Simulation summary

1. CsCl-type TlBr (Pm-3m): optB86b-vdW orientation-averaged shear modulus G 11.3 GPa, polycrystalline Young's modulus E 29.4 GPa, Poisson's ratio (polycrystalline average) 0.307, second-order elastic constant C11 42.4 GPa, second-order elastic constant C12 16.9 GPa, second-order elastic constant C13 16.9 GPa [expt.: shear modulus = 8.79 GPa (CsCl type, single crystal, 300 K, Hill average of single-crystal constants, ultrasonic pulse), Young's modulus = 24 GPa, Poisson's ratio = 0.323 (CsCl type, single crystal, 298 K, Hill average of single-crystal constants, ultrasonic pulse), C11 = 38.89 GPa (single crystal, 240 K), C12 = 14.8 GPa (cubic, single crystal, 298 K)]
2. Pd2Si (P-62m): BEEF-vdW magnetic moment 0.0 Bohr magnetons per atom
3. copper(II) metaarsenite (P4₂/mbc): RPBE (remark: it relaxed far from the starting structure) incompressibility 6 GPa
4. rock-salt cobalt(II) oxide: B3LYP (remark: in its own antiferromagnetic order) magnetic moment 0.0 Bohr magnetons per atom
5. ytterbium phosphate (I4₁/amd): BLYP a 6.991 Å, c-axis lattice parameter 6.108 Å [expt.: a = 6.809, c = 5.964 Å (diffraction)]
6. CaTa₄O₁₁ (calcium tantalum oxide) (P6₃22): DFT (PBE) (remark: of the electrons alone, at long wavelengths) refractive index 2.27, birefringence δ 0.0613
7. L21 Cu₂MnIn: BLYP spin magnetic moment of Mn 3.68 μB
8. β-Ti₃Au (Pm3̄n): rVV10 E_form -0.3 eV/atom
9. chromium tetraphosphide (C2/c): rev-vdW-DF2 volume 15 A^3/atom
10. Cs₂HgSn₃S₈ (cesium mercury tin sulfide) (P2₁2₁2₁): vdW-DF-cx E_form -0.6 eV/atom
11. C15 LuRh₂ (Fd3̄m): OFR2 magnetic moment 0.0 Bohr magnetons per atom
12. rock-salt SrSe (Fm-3m): PBE+D3 second-order elastic constant C33 108 GPa, second-order elastic constant C44 21.0 GPa, second-order elastic constant C66 21.0 GPa
13. tetraindium tritelluride (Pnnm), at the r2SCAN+rVV10 geometry: r2SCANh calculated energy gap 0.7 eV [expt.: band gap = 0.48 eV]
14. Sc-Au compound ScAu₂ (I4/mmm): r2SCAN+D4 E_form -0.9 eV/atom [expt.: formation enthalpy = -0.8644 eV/atom (high-temperature direct synthesis calorimetry)]
15. orthorhombic chromium arsenide: RPBE incompressibility 75 GPa
16. 2H-tungsten diselenide: r2SCAN meta-GGA a 3.315 Å, c-axis lattice parameter 13.718 Å [expt.: a = 3.282, c = 12.96 Å (2H hexagonal, quoted from earlier work)]